TiHfPbSrO6 in Pmm2 / DFT-PBEsol / cell volume per atom 13.1 A^3/atom
GaIn2YN4 in Cm / DFT-PBE / cell volume per atom 15.5 A^3/atom
Cs4BiTaH12 in P-3m1 / DFT-PBE / cell volume per atom 20.2 A^3/atom
HgPd5 in P3m1, +1% biaxial strain in the (11-20) plane / DFT-PBE / cell volume per atom 16.4 A^3/atom
HgRb2F4 in I4/mmm, at 0.5 GPa / AM05 / cell volume per atom 20.0 A^3/atom
herzenbergite (SnS) / DFT (LDA) / cell volume per atom 22.8 A^3/atom [observed: volume = 24.19 Å³/atom (diffraction)]
β-Sn3N4 / DFT (LDA) / cell volume per atom 16.4 A^3/atom
LiNaS2 in P3m1, +1.5% biaxial strain in the (0001) plane / PET-OMat-S (machine-learned potential) / cell volume per atom 20.2 A^3/atom
NaH in Fm-3m / SevenNet-0 (machine-learned potential) / cell volume per atom 14.0 A^3/atom [observed: volume = 14.53 Å³/atom (diffraction)]
AlNa2BC2 in P-6m2, at 6 GPa / RPBE / cell volume per atom 12.2 A^3/atom
Zr2HfGe2O10 in R-3m / DFT-PBE / cell volume per atom 10.5 A^3/atom
Nb2TaHfN4 in P3m1, P3m1 order with 20% unlike pairs / PET-OMat-S (machine-learned potential) / cell volume per atom 11.0 A^3/atom